Computed values

Calculations on Zr$_{4}$CoAg (space group I422) with MACE-MPA-0 (machine-learned potential) yield a cell volume per atom of 20 Å^3/atom. Calculations on RbCSeF$_{3}$ (space group P2$_{1}$/c) with GGA-PBEsol yield a cell volume per atom of 22 Å^3/atom. Calculations on PtAl$_{2}$ (space group I4/mmm) (ε$_{biax}$ = -2% in the (001) plane) with EAM (force field) yield a cell volume per atom of 15 Å^3/atom. In the lab, unstrained PtAl2 (Fm-3m) shows a volume of 17.20 Å³/atom (diffraction). With RPBE, we obtain for Ga$_{2}$AlSbAs$_{2}$ (space group Imm2) a cell volume per atom of 27 Å^3/atom.